First-principles data

crystal, symmetry, case, functional, remark, result, experiment
SnSi3O8, P3m1, -, LDA, -, calculated smallest direct gap 3.152 eV, -
CuZnF3, Cmcm, at 16 GPa, PW91, doubtful, density of states within about 0.2 eV of the Fermi level 0.121 states/eV per atom, -
NbTaO₅, P2/m, biaxially strained by +0.5% in the (100) plane, PBEsol, -, volume 12 Å³ per atom, -
B2 AgMg, -, pressure: 12 GPa, PBEsol, -, volume 16 Å³ per atom, AgMg (Pm-3m) at ambient pressure: volume 16.85 Å³/atom (diffraction)
NiAs-type chromium antimonide, P6₃/mmc, -, PBEsol, -, density of states within about 0.2 eV of the Fermi level 0.591 states/eV per atom; spin polarisation near the Fermi level 22.76 %; largest spin moment on one atom 2.562 μB, "ordered moment 2.7 μB (hexagonal, for Cr, neutron diffraction)"
InSbSe₃, R3m, -, PBE+D3(BJ), -, density 6.117 g/cm³; mean distance to the nearest neighbour 2.769 Å; lattice constant a 4.011 Å; lattice constant c 27.68 Å; mean distance from the In site to its 6 nearest neighbours 2.799 Å, "InSbSe3 (α, orthorhombic): density 6.07 g/cm³"
NiCoPd₂O₄, P2/m, -3% uniaxial deformation along [001], PBEsol, -, net moment 0.1 μB per atom, -
TiMoS3Se, P3m1, on the lattice of WMoS3Se, PBE+D3(BJ), -, calculated band gap 0.0 eV, -
TiZr₂HfO₈, Pm, -, PET-MAD-S 1.6 (machine-learned potential), -, volume 20 Å³ per atom, -
OsSb2, Pnnm, -, PBE, -, calculated band gap 0.3 eV, band gap 0.2 eV
ZnReTaSc, F4̄3m, -, PBEsol, -, lattice constant a 6.390 Å; density 12.15 g/cm³; mean distance to the nearest neighbour 2.767 Å, -
Al₂CdPt, P3̄m1, -, PET-OMAD-S (machine-learned potential), -, volume 21 Å³ per atom, -
SnAlW₂Ti₄, R3̄m, -, SevenNet-l3i5 (machine-learned potential), -, energy of formation -0.2 eV per atom, -
RbCsF₂, P4/mmm, -, PBEsol, -, lattice constant a 4.108 Å; lattice constant c 5.801 Å; density 4.348 g/cm³; mean distance to the nearest neighbour 2.901 Å, -
w-boron nitride, -, -, r2SCANh, -, calculated smallest direct gap 9.842 eV, "BN (hexagonal (h-BN), P63/mmc): smallest direct gap 6.45 eV (film, doped, 300 K, photocurrent excitation spectroscopy)"
GaInP₂, P3m1, biaxially strained by -1.5% in the (0001) plane, PBEsol, -, strain normal to the (0001) plane 0.721 %, -
Al₄CuCdO₈, F4̄3m, -, PBE, -, largest spin moment on one atom 0.597 μB, -
ScGa2BAs4, Pm, -, GLLB-SC, doubtful, hole mass (harmonic mean over directions) 0.658 m_e, -
Ni₂Pt, Cmcm, -, MACE-MPA-0 (machine-learned potential), -, volume 13 Å³ per atom, -
LiCo6P4, P-6m2, +3% biaxial strain in the (10-10) plane, PBEsol, -, density of states within about 0.4 eV of the Fermi level 0.638 states/eV per atom, -
Zn₂Cd₃S₄Se, R3m, -, revPBE+D3(BJ), without LO-TO splitting, top optical phonon 332 cm⁻¹, -
Al₄Co₃, Cm, -, MACE-MPA-0 (machine-learned potential), -, energy of formation -0.3 eV per atom, -
CdZnW2O8, P2, -, CHGNet 0.3.0 (machine-learned potential), -, lowest optical phonon at the zone centre (negative if imaginary) 66.14 cm⁻¹, -
SnZnO₂, P4mm, pressure: 6 GPa, LDA, -, volume 14 Å³ per atom, -